DFT results

## Rb2CdSe2O6 [R-3m], S at the Se position, site fraction 1/6
N12 results
calculated widest gap near the Fermi level: 3.402 eV
calculated gap between filled and empty levels: 3.402 eV
expt.: undoped Rb2CdSe2O6 (R-3m): band gap = 4.75 eV (powder, UV-vis diffuse reflectance)

## InGaSeTe [P3m1]
B1WC results
remark: doubtful
calculated widest gap near the Fermi level: 0.801 eV
calculated gap between filled and empty levels: 0.801 eV

## calcium wolframate [C2/c], neutral W vacancy, calculated in a cell of 24 atoms
mTASK results
calculated widest gap near the Fermi level: 2.864 eV
calculated gap between filled and empty levels: 1.348 eV

## cubic pyrochlore calcium pyroniobate, Sc at the Nb position, site fraction 1/8
r²SCAN+D3(BJ) results
calculated widest gap near the Fermi level: 3.200 eV
calculated gap between filled and empty levels: 0.000 eV
expt.: undoped Ca2Nb2O7 (phase not stated): band gap = 4.3 eV (powder)

## TiSiC2 [P-4m2], P at the C position, dopant: P, 6.25%
hybrid DFT (HSE06) results
calculated widest gap near the Fermi level: 1.397 eV
calculated gap between filled and empty levels: 0.000 eV

## Cs2TlCl5 [I4mm], neutral Cs vacancy, calculated in a cell of 32 atoms
BEEF-vdW results
calculated widest gap near the Fermi level: 2.281 eV
calculated gap between filled and empty levels: 0.000 eV

## Y4Zr3O12 [P-1], P at the O position (site 1 of 6), site fraction 1/24
hybrid DFT (HSE06) results
calculated widest gap near the Fermi level: 2.047 eV
calculated gap between filled and empty levels: 1.730 eV
net spin moment of the cell: 1 μB
largest spin moment on one atom: 0.430 μB

## MgZnSi2P4 [I-4], Sn substituting for P, 1 in 16
hybrid DFT (HSE06) results
calculated widest gap near the Fermi level: 0.610 eV
calculated gap between filled and empty levels: 0.610 eV
net spin moment of the cell: 1 μB
largest spin moment on one atom: 0.205 μB